Simulation summary

optB86b-vdW run on α-V2O5 (space group Pmmn), Sn substituting for V, 12.5% Sn finished: net spin moment of the cell = 1 μB, largest spin moment on one atom = 0.697 μB
DFT (r2SCAN) run on Pt4SSe7, neutral Pt vacancy defect (Vac_Pt) (site 3 of 3) in a sheet, 24-atom simulation cell, with respect to the elemental phases (remark: doubtful: it includes the strain energy of another functional's geometry) finished: formation energy = 3.9 eV
vdW-DF2 run on Mo3Se2S4, neutral Se vacancy in a sheet, 36-atom cell finished: ionization energy = 5.7 eV
DFT (PBEsol) run on AuPd, film with its surfaces parallel to the (11-20) planes, roughly 7 Å in thickness, a {110} face of the cubic parent, outermost palladium substituted with silver (remark: doubtful) finished: density of states within about 0.2 eV of the Fermi level = 0.395 states/eV per atom
DFT (PBE) run on Ga3P2As (space group P3m1), (11-20) surface, 3.9 Å film finished: theoretical band gap = 1.8 eV
DFT (PBEsol) run on Sc2AlN3 (space group Cmc21) finished: lattice constant a = 10.65 Å, lattice constant b = 6.136 Å, lattice constant c = 4.453 Å
rev-vdW-DF2 run on monoclinic HfS4Sn (space group P2/m), 2D sheet, 2 ML finished: ionization energy = 6.7 eV
DFT (PBE) run on fct iron platinum, (101) surface plane, film 10.9 angstroms in thickness (remark: doubtful: it includes the strain energy of another functional's geometry) finished: surface energy = 1.9 J/m2
DFT (PBE) run on tetragonal C2TaZr (space group P4/mmm), biaxially strained by -1.6% in the (001) plane (remark: doubtful) finished: density of states within about 0.4 eV of the Fermi level = 0.252 states/eV per atom
revPBE run on cubic CoNi3Si8 (space group Pm-3m), Zn atom occupying a Si lattice site (Zn_Si), substituted fraction x = 1/16 (remark: doubtful: it includes the strain energy of another functional's geometry) finished: substitution energy = 0.2 eV
DFT (PBE) run on alpha-gallium oxide, neutral Ga vacancy defect (Vac_Ga), supercell size: 40 atoms finished: mean outward shift of the defect site's first shell of neighbours = 0.174 Å, largest shift of a host atom = 0.290 Å
hybrid DFT (HSE06) run on tetragonal BaO6SrZr2 (space group I4mm) finished: theoretical band gap = 4.8 eV
DFT (r2SCAN) run on rhombohedral molybdenum disulfide finished: hole mass (harmonic mean over directions) = 0.653 m_e; vs experiment: MoS2 (2H, P63/mmc): hole mass = 0.8 m_e (in the basal plane, 20 K, ARPES)
DFT (PBE) run on monoclinic AlGaIn2O6 (space group Cm) finished: mean distance from Al to its 4 nearest neighbours = 1.816 Å, mean distance from Ga to its 4 nearest neighbours = 1.868 Å
DFT (PBEsol) run on orthorhombic BaClO2Sb (space group Cmcm) finished: formation energy = -2.2 eV/atom
DFT (PBE) run on ScTaGe4 (space group F222) finished: lattice constant a = 5.180 Å, lattice constant b = 8.841 Å, lattice constant c = 9.029 Å, density = 8.295 g/cm³, mean distance to the nearest neighbour = 2.698 Å, shortest distance between two atoms = 2.691 Å
PET-OMat-S (machine-learned potential) run on monoclinic AlGaSb2 (space group Cm) finished: volume = 24 Å³/atom
PBE+rVV10L run on Janus SSeSn (space group P3m1), 2D sheet, 4 ML (remark: doubtful) finished: ionization energy = 6.4 eV
DFT (PBEsol) run on monoclinic Al2NbO8Ta (space group Cm) finished: formation energy = -2.7 eV/atom
HSE06+D3(BJ) run on monoclinic AlGa4In3P8 (space group Pm), Ru atom occupying a Ga lattice site (Ru_Ga) (site 2 of 4), substituted fraction x = 1/8 finished: theoretical gap between filled and empty levels = 0.000 eV
rev-vdW-DF2 run on rhombohedral GST124 (space group R3m), neutral Sb vacancy defect (Vac_Sb) (site 2 of 2), 28-atom simulation cell, with respect to the elemental phases finished: formation energy = 1.0 eV
revPBE run on MoP2 (space group Cmc21), (010) surface, 11.2 Å film finished: work function = 4.7 eV
DFT (PBEsol) run on Fe3Co2Ni (space group P4/mmm), (110) surface, 8.0 Å film finished: density of states within about 0.2 eV of the Fermi level = 0.723 states/eV per atom, spin polarisation near the Fermi level = -57.03 %, largest spin moment on one atom = 2.893 μB
DFT (PBEsol) run on CaLi2, (10-10) film, about 11 Å thick, with Sr for the outermost Ca finished: work function = 2.6 eV